Calculated properties

| formula | symmetry | system | theory | remark | result | observed |
|---|---|---|---|---|---|---|
| ordered GaTe0.25Se0.75 | #156 | neutral gallium-on-tellurium antisite, 32-site supercell, all Δμ = 0 relative to the elemental phases | rVV10 | - | defect formation energy 1.85 eV | - |
| sphalerite zinc monoselenide | - | - | SCAN | - | theoretical smallest direct gap 1.853 eV | band gap 2.58 eV (sphalerite, at Γ) |
| Ta2W3C2N3 | P3m1 | H substituting for N (site 1 of 3), 11.1% H | DFT-PBEsol | - | density of states within about 0.4 eV of the Fermi level 0.261 states/eV per atom | - |
| dipotassium disulfide (KS) | #189 | neutral vacant sulfur site (site 1 of 2), in the sulfur-rich limit, using a cell of 36 atoms | PET-OMat-S (machine-learned potential) | - | defect formation energy 0.95 eV | - |
| MoSeTe | #186 | - | DFT (LDA) | - | bulk modulus 50 GPa | - |
| ordered CaSn0.5Ge0.5 | #38 | (0 1 0) face, 7.0-Å-thick slab | DFT-PBEsol | - | surface energy 0.93 J/m² | - |
| SiV2MoO10 | #81 | - | PBE+D3(BJ) | - | elastic constant C13 17.18 GPa; elastic constant C33 34.78 GPa; elastic constant C44 24.88 GPa | - |
| titanium tantalum oxide (TiTaO4) | #14 | - | DFT-PBE | - | theoretical band gap 0.00 eV | - |
| KBr | Pm-3m | Cl substituting for Br, 1 in 16 | DFT-r2SCAN | - | lattice constant a 3.963 Å; mean distance from the doped site to its 8 nearest neighbours 3.387 Å; change in volume per atom -0.858 % | - |
| scandium silver germanide (ScAgGe) | #157 | neutral interstitial silver, supercell size: 27 atoms | DFT-r2SCAN | - | density of states within about 0.4 eV of the Fermi level 0.328 states/eV per atom | - |
| ilmenite-type ZnSnO3 | R-3 | (0001) surface, 9.5 Å film | DFT-PBE | - | mean distance to the nearest neighbour 1.997 Å; distance between the film's outermost nuclei 7.441 Å; shortest distance between two atoms 1.910 Å | - |
| columbium (Nb) | #229 | - | PET-OMAD-S (machine-learned potential) | - | shear modulus (Hill average) 22.19 GPa; Young's modulus (Hill average) 63.40 GPa; elastic constant C11 196.3 GPa; elastic constant C12 123.0 GPa; elastic constant C44 15.66 GPa; Poisson's ratio (Hill average) 0.428 | shear modulus 37.5 GPa (bcc, polycrystal, 298 K), Young's modulus 103 GPa (wire), C11 246.5 GPa (bcc, single crystal, 300 K, adiabatic), C12 129 GPa (bcc), C44 29.3 GPa (single crystal, 298 K), Poisson's ratio 0.4 (bcc, polycrystal, from sound speeds, textured <110> along BD) |
| SnGeO4 | Pmn21 | Al substituting for Ge, 1 in 4 | DFT-PBE | doubtful | substitution energy -1.80 eV | - |
| PtAgCu2 | Pmm2 | (110) surface, 4.4 Å film | DFT-PBEsol | - | work function 5.15 eV | - |
| ordered KCl0.5Br0.5 | #166 | (11-20) face, 9.2-Å-thick slab | PBE+D4 | - | electron affinity 1.67 eV | - |
| 1T-chromium ditelluride | - | - | DFT-PBE | - | net moment 0.82 μB per atom | saturation moment per atom 0.7 μB (magnetisation) |